Calculated properties

PtPd4Ag3Au in Imm2, +1.12% shear strain between [001] and [100]; DFT-r2SCAN; theoretical band gap 0.00 eV
D022 Pd₃Ta, under uniaxial strain of +0.8% in the [100] direction; r2SCAN-L; density of electronic states g(E) within roughly 0.2 eV on either side of the Fermi level 0.371 states/eV per atom; mean Fermi speed 5.207 10⁵ m/s
GaInO₈Ta₂ in Cm, #8; DFT-PBEsol; hole eff. mass (directional harmonic avg.) 2.905 m_e
BiBr₆Cr in C2, #5; DFT (LDA); hole eff. mass (directional harmonic avg.) 2.445 m_e; maximum atom-resolved spin moment 2.889 Bohr magnetons
CrP₂ in P6̄m2, #187; DFT-r2SCAN; average volume per atom 14.4 Å³/atom
α-O₃SiSr, -0.5% (010) biaxial strain; DFT-r2SCAN; first-shell Si bond distance (max.) 1.673 Å; strain perpendicular to the (010) plane 0.489 %
CaGa₆Pt in P4/mmm, #123; OFR2 (remark: doubtful: it includes the strain energy of another functional's geometry); ΔEf -0.49 eV per atom
BaO₄Sr₃ in Pm3̄m, #221; SevenNet-0 (machine-learned potential); average volume per atom 18.9 Å³/atom
rhombohedral CsF₃Pb; HSE06@PBE; theoretical band gap 4.60 eV
YAP (AlO₃Y), +1% (100) biaxial strain; DFT-r2SCAN; first-shell O bond distance (max.) 1.917 Å; strain perpendicular to the (100) plane -0.817 %
C₄H₂₀B₄Cl₂N₂O₆ in P1̄, #2, under uniaxial strain of +1.6% in the [010] direction; HSE06+D3; first-shell H bond distance (max.) 1.088 Å
La₂O₇Ti₂ in C2/m, #12; MACE-MPA-0 (machine-learned potential); average volume per atom 16.9 Å³/atom [experiment: La2O7Ti2 (P21): volume 12.65 Å³/atom (diffraction)]
Mn₄NO in I4₁md, #109; optB86b-vdW (remark: not the ground state); density of electronic states g(E) within roughly 0.4 eV on either side of the Fermi level 0.981 states/eV per atom; spin polarization ratio near the Fermi energy 3.79 %; maximum atom-resolved spin moment 2.449 Bohr magnetons
O₇Sr₃Ti₂ in I4/mmm, #139, in the Sr₃Ge₂O₇ lattice; DFT-HSE06; theoretical min. direct gap 3.800 eV
MnInAsSe in R3m; DFT-PBEsol (remark: not the ground state); B0 54 GPa
CuIn₃P₂Te₂ in P4̄m2, #115; TASK; electron band mass 0.09 m_e
Ag2CdSnSe4 in Ama2; DFT (LDA); density of electronic states g(E) within roughly 0.4 eV on either side of the Fermi level 0.352 states/eV per atom
GeNi₉Sb₂ in P4/mmm, #123; PET-OMat-S (machine-learned potential) (remark: without LO-TO splitting); top zone-centre optical mode 267 cm^-1
Al₂BaO₆Ti in R3, #146, R3 atomic arrangement with 67% mixed pairs; DFT-HSE06; average volume per atom 13.4 Å³/atom
AlGeTaO6 in P42nm; TM; theoretical band gap 2.15 eV
PdPtMnTe6 in P312; DFT-r2SCAN; total magnetic moment per atom 0.35 Bohr magnetons per atom
MoNb₇ in P4/mmm, #123, -1.5% (110) biaxial strain; DFT-r2SCAN; strain perpendicular to the (110) plane 2.135 %
C₃Si₂Sn₃ in Fmm2, #42; MACE-MPA-0 (machine-learned potential); lowest q = 0 optical phonon frequency ν_opt (minus sign if imaginary) 15.95 cm^-1
AuBr₂ClCs₂Rb₂ in P2/m, #10; DD-RSH-CAM; theoretical band gap 5.09 eV